Calculated properties

We ran HSE06@PBE on a sheet of GeSn3O4 and found that its electron affinity is 2.67 eV.
When ordered SnS0.25Se0.75 [P4/mmm] is calculated with LDA, the energy of formation is -0.45 eV/atom.
We ran r2SCAN+rVV10 on antifluorite Mg2Sn and found that its longitudinal speed of sound in a polycrystal is 5.123 km/s, its transverse speed of sound in a polycrystal is 3.138 km/s and its elastic Debye temperature is 349.7 K. In the lab, it shows a Debye temperature of 340 K (from elastic constants, from measured elastic constants).
When ordered Sn0.2Ge0.1Si0.7 [R3m] (+3% biaxial strain in the (0001) plane) is calculated with rev-vdW-DF2, the density of states within about 0.2 eV of the Fermi level is 0.035 states/eV per atom, the energy relative to the unstrained cell is 19.77 meV/atom and the mean in-plane stress, positive in tension is 4.238 GPa.
We ran PBE+D3(BJ) on MoReS4 [P-6m2] (at 2 GPa) and found that its density of states within about 0.2 eV of the Fermi level is 0.513 states/eV per atom.
We ran GGA-PBE on InScO3 [P63/mmc] (-1% biaxial strain in the (0001) plane) and found that its calculated band gap is 2.58 eV.
We ran PBE+D3(BJ) on PbZnSeTe [R3m] and found that its hole mass (harmonic mean over directions) is 0.535 m_e.
We ran revTPSS on NiAg2Al3 [P4/mmm] (+0.75% biaxial strain in the (001) plane) and found that its density of states within about 0.2 eV of the Fermi level is 0.261 states/eV per atom.
When Mg6ZnO7 [R-3m] (-1.6% uniaxial strain along [0001]) is calculated with GGA-PBE, the volume is 9.6 Å³/atom.
When ordered Mg0.5Zn0.5O [P3m1] is calculated with PBE0@PBE, the calculated band gap is 3.85 eV. When Mg0.5Zn0.5O (alloy) is measured, the band gap is 4.5 eV (film, metastable solid solution).
We ran rSCAN on Ca3PbS [Pm-3m] (at 1 GPa) (remark: doubtful: differences from other cells or methods may come from unequal k-meshes, smearings or other settings) and found that its shear modulus (Hill average) is 31.85 GPa, its Young's modulus (Hill average) is 76.94 GPa, its elastic constant C11 is 112.4 GPa, its elastic constant C12 is 9.62 GPa, its elastic constant C44 is 22.89 GPa and its Poisson's ratio (Hill average) is 0.208.
When ordered Hf0.75Zr0.25O2 [P1] is calculated with r²SCAN (remark: doubtful), the hole mass (harmonic mean over directions) is 2.532 m_e.
When Ti4Fe2CN [P-3m1] is calculated with SevenNet-0 (machine-learned potential), the volume is 12.0 Å³/atom.
When zincblende ZnO is calculated with revPBE, the volume is 12.6 Å³/atom. In the lab, ZnO (P63mc) shows a volume of 11.80 Å³/atom (diffraction).
When Th2SbO2I [P4mm] is calculated with r²SCAN (remark: doubtful: it relaxed to a cell whose proportions differ from the given one's by over 8%; without LO-TO splitting), the top optical phonon is 434 cm-1.
We ran r²SCAN on ordered Ta0.5Nb0.5S4 [P422] (+1.2% shear strain between [100] and [001]) and found that its density of states within about 0.2 eV of the Fermi level is 0.235 states/eV per atom, its energy relative to the unstrained cell is 0.370 meV/atom and its shear stress is 0.526 GPa.